Simulation summary

AgPbAs (P42/mmc), at 3 GPa | PBEsol (remark: without LO-TO splitting) | top optical phonon: 294 cm⁻¹
Cs2RbBr3 (I4/mmm), on the lattice of Cs2RbCl3 | PBE+D3(BJ) | computed band gap: 4.5 eV
GaAs (P63mc, hexagonal), lattice parameters set to InAs values | GFN1-xTB (tight binding) (remark: without LO-TO splitting) | top optical phonon: 167 cm⁻¹ [expt.: unstrained GaAs (F-43m): highest zone-centre phonon = 269.1 cm⁻¹ (polycrystal, 295 K, micro-Raman)]
Hf2ZrNbO8 (C222, orthorhombic) | AM05 | computed band gap: 0.0 eV
GeSi3C3Sn (P3m1) | PET-OMAD-S (machine-learned potential) | elastic constant C44: 53.67 GPa
WSeTe, free-standing 2D crystal, uniaxial ε = +0.5% along the shortest lattice translation | PBE | electron affinity: 3.4 eV
In4Sb3P (P-43m) | MACE-MPA-0 (machine-learned potential) | lowest optical phonon at the zone centre (negative if imaginary): 43.96 cm⁻¹
CdS (P63mc, hexagonal), lattice parameters set to CdSe values | r²SCAN (remark: without LO-TO splitting) | top optical phonon: 246 cm⁻¹ [expt.: CdS (F-43m): highest zone-centre phonon = 246 cm⁻¹ (film, 4.1 nm, 100 K, in situ resonant Raman)]